{"compound": "zinc blende HfC (110) surface", "system": "7.1 Å film", "method": "DFT-LDA", "calculated direct band gap [eV]": 0.316}
{"compound": "Al5P3As2", "space_group": "Imm2", "system": "(100) surface, 3.9 Å film", "method": "GGA-PBEsol", "E_surf [J m-2]": 0.75}
{"compound": "WSiC2 (11-20) surface", "space_group": "R3m, No. 160", "system": "7.8 Å film", "method": "GGA-PBE", "electronic density of states near the Fermi level (within about 0.2 eV) [states/eV per atom]": 0.410}
{"compound": "RuMo (11-20) surface", "space_group": "R-3m, No. 166", "system": "6.9 Å film", "method": "GGA-PBE", "E_surf [J m-2]": 2.53}
{"compound": "ordered W0.5Mo0.5GeSi (010) surface", "space_group": "Cm, No. 8", "system": "6.6 Å film", "method": "GGA-PBE", "average nearest-neighbour interatomic distance [Å]": 2.581, "extent of the slab's atomic coordinates along the surface normal [Å]": 5.160, "closest atom–atom distance [Å]": 2.530}
{"compound": "CoRu", "space_group": "Cmcm, No. 63", "method": "r²SCAN+rVV10", "electronic density of states near the Fermi level (within about 0.2 eV) [states/eV per atom]": 1.215, "mean magnitude of the group velocity on the Fermi surface [10⁵ m/s]": 2.667}
{"compound": "ordered CsCl0.5Br0.5 (10-10) surface", "space_group": "R-3m, No. 166", "system": "8.9 Å film", "method": "PET-OMAD-S (machine-learned potential)", "E_surf [J m-2]": 0.23}
{"compound": "PdTa2S3Se3", "space_group": "Cm, No. 8", "system": "neutral missing Ta atom (next to 4 S and 3 Se), 27-atom cell, from the pure elements", "method": "DFT-LDA", "remark": "doubtful: it includes the strain energy of another functional's geometry", "energy of formation [eV]": 6.19}
{"compound": "Mg2ZnO3 (10-10) surface", "space_group": "P-3m1, No. 164", "system": "5.2 Å film", "method": "GGA-PBEsol", "VBM depth below vacuum [eV]": 5.59}
{"compound": "MoTiC2", "space_group": "P-6m2", "system": "(11-20) surface, 3.6 Å film", "method": "GGA-PBEsol", "E_surf [J m-2]": 2.27}
{"compound": "YAlO3 (11-20) surface", "space_group": "R-3c, No. 167", "system": "8.0 Å film", "method": "GGA-PBEsol", "VBM depth below vacuum [eV]": 6.47}
{"compound": "Sn4GeC3", "space_group": "P-43m, No. 215", "method": "PET-MAD-S 1.6 (machine-learned potential)", "volume per atom [Å3/atom]": 18.8}
{"compound": "ReMoO6", "space_group": "P4mm", "system": "V substituting for Mo, 1 in 4", "method": "PET-MAD-S 1.6 (machine-learned potential)", "substitution energy E_sub [eV]": -0.75}
{"compound": "EuSrAsI", "space_group": "R3m", "system": "(11-20) surface, 4.5 Å film", "method": "HSE", "VBM depth below vacuum [eV]": 3.78}
{"compound": "AlB2", "space_group": "P6/mmm", "system": "(11-20) surface, 7.5 Å film", "method": "SevenNet-0 (machine-learned potential)", "E_surf [J m-2]": 1.49}
{"compound": "2H-MoTe2", "space_group": "P63/mmc, No. 194", "system": "two-dimensional structure, 3 layers", "observed": "MoTe2 (P63/mmc): electron affinity 4.14 eV (film, 5.6 nm, UPS valence edge combined with the Tauc gap)", "method": "GGA-PBEsol", "electron affinity [eV]": 4.01}